Calculated properties

In the lab, Ti2N (P42/mnm) shows a formation enthalpy of -397.4 kJ/mol (handbook value quoted as experimental).
Q: What does DFT (LDA) give for Ti₂N (space group R-3m)?
A: The formation energy is -1.55 eV atom⁻¹.

Q: What does DFT-PBEsol give for TaAu₄ (space group I4/mmm) (remark: doubtful: it relaxed to a cell whose proportions differ from the given one's by over 8%)?
A: The density of states N(E) averaged over approximately E_F ± 0.4 eV is 0.448 states/eV per atom.

Q: What does DFT-PBEsol give for K₂LiYI₆ (space group Fm-3m)?
A: The lowest zone-centre optic mode frequency (negative when imaginary) is -33.70 cm⁻¹.

Q: What does SevenNet-0 (machine-learned potential) give for In₃GaO₆ (space group R3)?
A: The average volume per atom is 12.4 A^3/atom.

In experiments on VPd2 (Immm), the volume is 14.18 Å³/atom (diffraction).
Task: estimate the DFT-r2SCAN result for VPd₂ (space group Immm).
Answer: average volume per atom 14.1 A^3/atom

Q: What does DFT-PBEsol give for Nb₃CN₂ (space group Amm2)?
A: The formation energy is -0.97 eV atom⁻¹.

Task: estimate the r2SCAN0 result for Sr₆SnGeNF (space group F-43m).
Answer: average volume per atom 27.4 A^3/atom

Q: What does r2SCAN+D3(BJ) give for InAlTe3 (space group C2/m) (remark: without LO-TO splitting)?
A: The highest Γ-point phonon frequency is 334 cm⁻¹.

Q: What does DFT-PBEsol give for Zn₂Al₃GaO₈ (space group R-3m)?
A: The S-wave velocity of the polycrystalline material is 4.414 km s⁻¹ and the θ_D from the mean sound velocity is 687.6 K.

Q: What does DFT-PBEsol give for K₂LiGaF₆ (space group Fm-3m)?
A: The formation energy is -2.87 eV atom⁻¹.

Task: estimate the r2SCAN+D3(BJ) result for At₂Cl (space group C2) (same cell size and shape as At₂Br).
Answer: lowest zone-centre optic mode frequency (negative when imaginary) 16.75 cm⁻¹

Task: estimate the DFT (LDA) result for Ag₃PS₄ (space group P-43m) (biaxially strained by +1.5% in the (111) plane).
Answer: E_strain 2.614 meV atom⁻¹ and average in-plane stress (tensile positive) 1.417 GPa

Q: What does LDA+SOC give for SiSn (space group P6₃mc)?
A: The average volume per atom is 26.7 A^3/atom.

Q: What does SCAN+rVV10 give for Zr2TaNbGe2 (space group Immm) (+3% biaxial strain in the (001) plane)?
A: The density of states N(E) averaged over approximately E_F ± 0.2 eV is 0.486 states/eV per atom, the E_strain is 31.96 meV atom⁻¹ and the average in-plane stress (tensile positive) is 8.789 GPa.

Q: What does DFT-r2SCAN give for VGa (space group Cmcm) (biaxially strained by -0.75% in the (001) plane)?
A: The maximum first-shell bond length around vanadium is 2.887 Å and the out-of-plane strain ε_⊥ for the (001) orientation is 0.757 %.

Task: estimate the DFT-PBEsol result for KNa₂BiO₄ (space group I-42m).
Answer: lowest zone-centre optic mode frequency (negative when imaginary) 104.1 cm⁻¹, average electronic part of the relative permittivity 3.388 and direction-averaged n(0) 1.841

Q: What does DFT-PBEsol give for SrPdH₂ (space group R-3m)?
A: The θ_D from the mean sound velocity is 204.9 K.

Task: estimate the DFT-PBEsol result for CdAl₄As₄S (space group R3m) (biaxially strained by +1% in the (10-10) plane).
Answer: lattice constant a 4.012 Å, lattice constant c 49.97 Å, ρ_calc 3.916 g/cm3, mean nearest-neighbour (NN) spacing 2.435 Å, shortest bond length from Cd to its first coordination sphere 2.563 Å and maximum first-shell bond length around cadmium 2.584 Å

Q: What does DFT-PBEsol give for Ta₂MnFeRu₄ (space group I4/mmm)?
A: The formation energy is -0.15 eV atom⁻¹.

Q: What does PBEsol+SOC give for YTiAu₂Ge₂ (space group P3m1) (same cell size and shape as YScAu₂Ge₂)?
A: The magnetization M is 0.18 μB/atom.

Task: estimate the DFT (LDA) result for HgPb2I4 (space group C2/m) (remark: doubtful: it includes the strain energy of another functional's geometry).
Answer: formation energy -0.69 eV atom⁻¹

Task: estimate the HSEsol result for orthorhombic VIr (uniaxial ε_[100] = -1.5%, ε_⊥ = 0).
Answer: lowest zone-centre optic mode frequency (negative when imaginary) 135.3 cm⁻¹

Task: estimate the DFT-r2SCAN result for Sr₃Ti₂SnO₉ (space group P-3m1) (-2.4% axial strain in the [11-20] direction).
Answer: lattice constant a 5.588 Å, lattice constant c 6.907 Å, ρ_calc 5.610 g/cm3, mean nearest-neighbour (NN) spacing 2.102 Å, shortest bond length from O to its first coordination sphere 1.924 Å and maximum first-shell bond length around oxygen 2.038 Å

Task: estimate the vdW-DF-cx result for InCrO₂ (space group R-3m).
Answer: density of states N(E) averaged over approximately E_F ± 0.4 eV 0.291 states/eV per atom, spin polarization near the Fermi level 68.95 % and largest local spin magnetic moment μ_spin 2.770 μ_B

Task: estimate the DFT-HSE06 result for Mg₂Sc₂MoWO₈ (space group C2/m) (pressure: 10 GPa) (remark: not the ground state).
Answer: average volume per atom 11.0 A^3/atom

Q: What does vdW-DF2 give for Na₄Ta₃NbO₁₂ (space group Im-3m)?
A: The theoretical E_g (direct) is 2.113 eV.

Q: What does DFT-PBEsol give for Ca₂MgTe₃ (space group P-3m1)?
A: The average volume per atom is 29.4 A^3/atom.

Q: What does DFT-r2SCAN give for Ba₂Se₂S (space group P-1)?
A: The electron band mass is 0.43 m0.

Task: estimate the DFT-r2SCAN result for Zr₂Pt₂GaSb (space group I-42d).
Answer: average volume per atom 20.7 A^3/atom

Task: estimate the DFT-PBEsol result for AuInSe₄ (space group C2/m).
Answer: formation energy -0.18 eV atom⁻¹

Task: estimate the DFT-r2SCAN result for Y₂AlInO₆ (space group P2₁/c).
Answer: theoretical band gap 4.86 eV

Task: estimate the HSE06+D3 result for 3R-MoS₂ (space group R3m) (+2% axial strain in the [1-100] direction).
Answer: theoretical band gap 1.43 eV